Calculated properties

## Mn2CoIn [Imm2]
PBEsol results
current-weighted electron mean free path at 300 K: 5.1 nm
magnitude of the current spin polarization: 0.0 %

## LiGe [I41/a], holes
r²SCAN with spin–orbit coupling results
remark: The undoped crystal's own electrons and holes change the coefficient by 10 μV/K or more up to 10²⁰ per cm³ at 300 K, up to 10²⁰ at 600 K and up to 10²⁰ at 900 K, and the second set's often at heavier doping and lower temperature too. Those values, of which some even have their sign reversed, hang on the overlap, and on giving electrons and holes the same relaxation time. r2SCAN can close a real gap. HSE06 gives these bands no gap
Seebeck coefficient (1e+18 cm⁻³ doping, 600 K): -3 μV K⁻¹
Seebeck coefficient (1e+19 cm⁻³ doping, 600 K): -1 μV K⁻¹
Seebeck coefficient (1e+20 cm⁻³ doping, 600 K): 14 μV K⁻¹
Seebeck coefficient (1e+21 cm⁻³ doping, 600 K): 49 μV K⁻¹

## HfBe5 [P6/mmm]
HSE06 with spin–orbit coupling results
undoped conductivity σ divided by scattering time τ at 300 K: 320 ×10¹⁸ per Ω m s
undoped conductivity σ divided by scattering time τ at 600 K: 320 ×10¹⁸ per Ω m s
undoped conductivity σ divided by scattering time τ at 900 K: 330 ×10¹⁸ per Ω m s

## YCuW2O8 [P2/c]
r²SCAN results
average phonon frequency of the Y atoms: 170 cm^-1
average phonon frequency of the Cu atoms: 113 cm^-1
average phonon frequency of the W atoms: 192 cm^-1
average phonon frequency of the O atoms: 459 cm^-1

## YCu2O4 [I41/a]
r²SCAN results
calculated direct band gap: 0.47 eV

## MgZnSnSe4 [I-4], electrons
HSE06 with spin–orbit coupling results
peak relaxation-time-normalized power factor at 300 K with S at least 100 μV K⁻¹ in absolute value: 1.8 ×10¹⁰ W/(m K² s)
peak relaxation-time-normalized power factor at 600 K with S at least 100 μV K⁻¹ in absolute value: 4.9 ×10¹⁰ W/(m K² s)
peak relaxation-time-normalized power factor at 900 K with S at least 100 μV K⁻¹ in absolute value: 21 ×10¹⁰ W/(m K² s)

## MnInTeO6 [Pc]
r²SCAN+U and HSE06 results
static dielectric constant: 12.8

## NaErS2 [R-3m]
r²SCAN results
temperature derivative of the valence band maximum energy at 300 K without thermal expansion: 0.27 meV/K
fixed-lattice zero-point renormalisation of the valence band edge: 93 meV
electron–phonon renormalisation of the valence band maximum at 300 K with fixed lattice parameters: 141 meV

## TiV2O6 [Cm]
r²SCAN+U results
ΔE_f: -2.65 eV/atom

## Ca3AuIn3Ge2 [P-62m]
r²SCAN results
λ_ep: 0.17
share of the total EPC constant due to the three lowest-frequency phonon branches: 18 %
critical temperature for superconductivity: 0.00 K
T_c (anisotropic): 0.00 K
Sommerfeld constant γ including the electron-phonon factor (1 + λ): 4.4 mJ/(K² mol of formula units)
density of states at the Fermi level for both spins: 0.18 per eV per atom

## Ca3SbP [Pmmn], at 300 K
r²SCAN+rVV10 results
κ_lat: 1.4 W m-1 K-1
lattice contribution to thermal conductivity in the isotopically pure limit: 1.4 W m-1 K-1
κ_ph with boundary scattering for 100 nm grains: 1.2 W m-1 K-1
thermal diffusivity due to phonons: 1.0 mm²/s
volumetric specific heat at constant volume: 1.37 MJ/(m³ K)
heat-capacity-weighted anharmonic phonon linewidth as a percentage of frequency: 5.5

## cubic BaNbO3
r²SCAN results
pressure coefficient dω/dp of the highest optical phonon: 7.4 cm-1/GPa
γ_i of the highest-frequency mode: 2.60
minimum mode Grüneisen parameter for frequencies at or above 50 cm-1: 0.61
elastic bulk modulus: 184 GPa

## Heusler Ni2TaAl
r²SCAN results
ħω_ph at 50% of cumulative ρ(77 K): 7.2 meV

## TeO2 (tellurium dioxide) [Ima2]
r²SCAN results
remark: without LO-TO splitting
top zone-centre optical mode: 796 cm^-1
measured: TeO2 (alpha-TeO2 tetragonal, P41212): highest zone-centre phonon 784 cm⁻¹ (single crystal, polarized Raman)

## Sr3Ga3Ge2NbO14 [P321]
r²SCAN results
refractive index for light polarized perpendicular to the c axis: 1.830
index of refraction for c-polarized light: 1.910

## SrMg2V2O8 [I41cd]
r²SCAN results
average on-site force constant of Sr: 70 N/m
average on-site force constant of Mg: 165 N/m
average on-site force constant of V: 814 N/m
average on-site force constant of O: 249 N/m

## Ba6HfO8 [Fm-3m], holes
r²SCAN with spin–orbit coupling results
(S²σ/τ)_max at T = 300 K: 27 ×10¹⁰ W/(m K² s)
(S²σ/τ)_max at T = 600 K: 43 ×10¹⁰ W/(m K² s)
(S²σ/τ)_max at T = 900 K: 48 ×10¹⁰ W/(m K² s)

## ThRu4P12 [Im-3], holes
r²SCAN with spin–orbit coupling results
remark: The undoped crystal's own electrons and holes change the coefficient by 10 μV/K or more up to 10¹⁸ per cm³ at 300 K, up to 10¹⁹ at 600 K and up to 10²⁰ at 900 K, and the second set's often at heavier doping and lower temperature too. Those values hang on the gap, and on giving electrons and holes the same relaxation time. r2SCAN usually makes a gap too narrow. HSE06 gives these bands a gap of 0.37 eV
Seebeck coefficient (1e+18 cm⁻³ doping, 300 K): 244 μV K⁻¹
Seebeck coefficient (1e+19 cm⁻³ doping, 300 K): 144 μV K⁻¹
Seebeck coefficient (1e+20 cm⁻³ doping, 300 K): 40 μV K⁻¹

## La3Zn2Sb3O14 [R-3m], electrons
HSE06 with spin–orbit coupling results
Seebeck coefficient (1e+18 cm⁻³ doping, 900 K): -510 μV K⁻¹
Seebeck coefficient (1e+19 cm⁻³ doping, 900 K): -314 μV K⁻¹
Seebeck coefficient (1e+20 cm⁻³ doping, 900 K): -137 μV K⁻¹

## CrSn2F6 [P-1]
r²SCAN+U+rVV10 and HSE06 results
wavenumber ν̃ of the most intense IR line: 467 cm^-1
IR intensity of the most intense mode: 573 km/mol
IR intensity summed over all modes: 2939 km/mol
highest infrared-active longitudinal optical mode frequency: 557 cm^-1

## Ca3IrO6 [R-3]
r²SCAN and HSE06 results
static dielectric constant: 12.0

## AgMgGaSe3 [Cm], holes
r²SCAN with spin–orbit coupling results
remark: The undoped crystal's own electrons and holes change the coefficient by 10 μV/K or more up to 10¹⁹ per cm³ at 900 K, and the second set's often at heavier doping and lower temperature too. Those values hang on the gap, and on giving electrons and holes the same relaxation time. r2SCAN usually makes a gap too narrow. HSE06 gives these bands a gap of 1.30 eV
Seebeck coefficient (1e+18 cm⁻³ doping, 300 K): 581 μV K⁻¹
Seebeck coefficient (1e+19 cm⁻³ doping, 300 K): 383 μV K⁻¹
Seebeck coefficient (1e+20 cm⁻³ doping, 300 K): 192 μV K⁻¹
Seebeck coefficient (1e+21 cm⁻³ doping, 300 K): 43 μV K⁻¹

## Li2IrGa [F-43m], electrons
HSE06 with spin–orbit coupling results
(S²σ/τ)_max at T = 300 K: 1.0 ×10¹⁰ W/(m K² s)
(S²σ/τ)_max at T = 600 K: 4.2 ×10¹⁰ W/(m K² s)
(S²σ/τ)_max at T = 900 K: 9.0 ×10¹⁰ W/(m K² s)

## Heusler Co2TiSn [Fm-3m]
r²SCAN results
largest phonon frequency in the Brillouin zone: 284 cm^-1
average phonon wavenumber: 195 cm^-1
Debye temperature θ_D from the average phonon frequency: 374 K
width of the largest phonon bandgap: 0 cm^-1
vibrational zero-point energy: 36.3 meV atom⁻¹
c_V(298 K): 0.324 J/g·K